{"formula": "Ga3AlSb4", "sg": "C222_1, No. 20", "case": "tin-for-antimony substitution (Sn_Sb) (next to 4 Ga), substituted fraction x = 1/16", "xc": "HSE06", "remark": "doubtful", "energy of substitution [eV]": 1.09}
{"formula": "CaNiO3", "sg": "R-3c, No. 167", "xc": "HSE06", "calculated band gap [eV]": 0.42}
{"formula": "Rb2MgCdF6", "sg": "P4/mmm, No. 123", "case": "neutral vacant cadmium site (Va_Cd), 40-atom cell, μi = μi(pure element)", "xc": "LDA", "remark": "doubtful: it includes the strain energy of another functional's geometry", "formation energy [eV]": 7.82}
{"formula": "Sc2ZrNiCu2Al3", "sg": "Amm2, No. 38", "xc": "PBEsol", "average DOS within approximately ±0.4 eV of the Fermi level [states/eV per atom]": 0.581}
{"formula": "Ni2GeO4", "sg": "I41/amd", "case": "Pt substituting for Ni, 1 in 8", "xc": "r²SCAN", "net μ_spin per cell [μB]": 14, "highest spin moment of any atom [μB]": 1.668}
{"formula": "Y4SeS2 (10-11) surface", "sg": "R-3m, No. 166", "case": "10.0-Å-thick slab", "xc": "PBEsol", "calculated band gap [eV]": 0.00}
{"formula": "Au4AgSn", "case": "(010)-oriented film, thickness ≈ 13 Å, indices referred to the ordered cell, Co substituted for the outermost Au", "xc": "r²SCAN", "net magnetization [μ_B/atom]": 0.40}
{"formula": "In2AlAs2Sb (010) surface", "sg": "Cm, No. 8", "case": "8.6-Å-thick slab", "xc": "HSE06", "ionization potential [eV]": 5.29}
{"formula": "Y3Sc2AlN6", "sg": "Cm, No. 8", "case": "phosphorus-for-nitrogen substitution (P_N) (next to 2 Al and 4 Y), P doping level: 8.33%", "xc": "HSE06", "calculated largest eigenvalue gap in the neighborhood of the Fermi level [eV]": 1.209, "calculated highest occupied to lowest unoccupied eigenvalue gap [eV]": 1.209}
{"formula": "MnPtF6", "sg": "R-3, No. 148", "xc": "PBEsol", "remark": "not the ground state", "formation energy [eV atom⁻¹]": -1.75}
{"formula": "CaCu3Sn4O12", "sg": "Im-3, No. 204", "case": "neutral vacant copper site (Va_Cu), periodic cell with 40 atoms", "xc": "LDA", "remark": "doubtful: the run may have ended in a false, metastable or unconverged electronic or spin state", "net μ_spin per cell [μB]": 0.000, "highest spin moment of any atom [μB]": 0.000}
{"formula": "Hf3ZrV4C6N2", "sg": "Pm", "xc": "PBEsol+DMFT", "maximum PM-phase persistent d-shell moment [μB]": 0.179, "largest equal-time local magnetic moment of any d shell [μB]": 1.763, "mass enhancement m*/m": 1.240}
{"formula": "WMoS4", "sg": "Cm, No. 8", "xc": "GW (G0W0@r2SCAN)", "calculated minimum direct band gap [eV]": 2.156, "experimental value": "WMoS4 (alloy, P63/mmc): smallest direct gap 1.85 eV (photoluminescence)"}
{"formula": "LuAlNb2O8", "sg": "P1, No. 1", "case": "tantalum-for-niobium substitution (Ta_Nb) (6-fold site), substituted fraction x = 1/6", "xc": "HSE06", "a-axis length [Å]": 3.858, "b-axis length [Å]": 6.645, "cell length c [Å]": 6.780, "average distance from the dopant site to its 6 nearest neighbors [Å]": 2.022, "per-atom volume change ΔV/V0 [%]": -0.032}
{"formula": "ZnInNO", "sg": "Pca21", "case": "neutral In vacancy, 32-atom cell", "xc": "DD-RSH-CAM", "calculated largest eigenvalue gap in the neighborhood of the Fermi level [eV]": 1.988, "calculated highest occupied to lowest unoccupied eigenvalue gap [eV]": 1.988, "net μ_spin per cell [μB]": 3, "highest spin moment of any atom [μB]": 0.750}
{"formula": "In6N5As", "sg": "Cm", "case": "neutral As-on-N antisite (site 2 of 3), 36-atom cell", "xc": "OFR2", "calculated highest occupied to lowest unoccupied eigenvalue gap [eV]": 0.000}
{"formula": "MgZr3Rh4", "sg": "R-3m, No. 166", "case": "neutral magnesium antisite on the rhodium site (Mg_Rh) (14-fold site), 32-atom cell, μi = μi(pure element)", "xc": "PBEsol", "formation energy [eV]": 1.65}
{"formula": "AcOH", "sg": "F-43m", "case": "(110) surface, 4.1 Å film", "xc": "TM", "CBM depth below vacuum [eV]": 1.39}
{"formula": "TiMoS4", "sg": "P-6m2, No. 187", "xc": "LAK", "average DOS within approximately ±0.4 eV of the Fermi level [states/eV per atom]": 0.265}
{"formula": "Ta4WCr", "sg": "P4/mmm, No. 123", "xc": "PBEsol", "average DOS within approximately ±0.4 eV of the Fermi level [states/eV per atom]": 1.031}
{"formula": "A15 Ti3Au", "case": "platinum-for-titanium substitution (Pt_Ti), substituted fraction x = 1/24", "xc": "HSE06", "average DOS within approximately ±0.4 eV of the Fermi level [states/eV per atom]": 0.549}
{"formula": "D024 TiPt3 (0001) surface", "sg": "P6_3/mmc, No. 194", "case": "4.5-Å-thick slab", "xc": "HSEsol", "remark": "doubtful: it includes the strain energy of another functional's geometry", "γ_surf [J m-2]": 2.18}
{"formula": "HfZrO4", "sg": "P-4m2", "case": "Ta substituting for Hf, under +1.2% of biaxial strain in the (001) plane, 25% Ta", "xc": "PBEsol", "remark": "doubtful: the moment doesn't fit the electron count, so bands are partly filled on this k-mesh", "calculated largest eigenvalue gap in the neighborhood of the Fermi level [eV]": 3.605, "calculated highest occupied to lowest unoccupied eigenvalue gap [eV]": 0.000}
{"formula": "diphosphorus trisulfide", "sg": "Pmn2_1, No. 31", "case": "isolated sheet, layer count 3", "xc": "r2SCAN+D3(BJ)", "calculated band gap [eV]": 2.57}
{"formula": "LiBeN (001) surface", "sg": "P2_1/c, No. 14", "case": "7.1-Å-thick slab", "xc": "HSE06", "CBM depth below vacuum [eV]": 3.21}
{"formula": "YRhZn (10-10) surface", "sg": "P-62m, No. 189", "case": "6.1-Å-thick slab", "xc": "MS-PBEl", "remark": "doubtful: it includes the strain energy of another functional's geometry", "γ_surf [J m-2]": 1.45}
{"formula": "TaMnRuGa", "sg": "F-43m", "case": "neutral Mn-on-Ru antisite, 32-atom cell, from the pure elements", "xc": "r²SCAN", "formation energy [eV]": 0.42}
{"formula": "CrPdAu2", "sg": "P4/mmm", "xc": "optB86b-vdW", "net magnetization [μ_B/atom]": 1.04}
{"formula": "V7Rh", "sg": "Im-3m, No. 229", "case": "copper-for-rhodium substitution (Cu_Rh), substituted fraction x = 1/4", "xc": "r2SCAN+rVV10+SOC", "average DOS within approximately ±0.4 eV of the Fermi level [states/eV per atom]": 1.224}
{"formula": "Ge3Si5", "sg": "P-4m2, No. 115", "case": "neutral vacant silicon site (Va_Si) (next to 4 Si), 32-site supercell, μ_Ge at the Ge-rich limit", "xc": "HSE06", "remark": "doubtful: it includes the strain energy of another functional's geometry", "formation energy [eV]": 4.07}
{"formula": "aluminium", "sg": "I4/mmm, No. 139", "xc": "r²SCAN", "remark": "doubtful", "average DOS within approximately ±0.4 eV of the Fermi level [states/eV per atom]": 0.341}
{"formula": "NbV2S6", "sg": "Cm, No. 8", "xc": "rVV10", "volume [Å3/atom]": 18.7}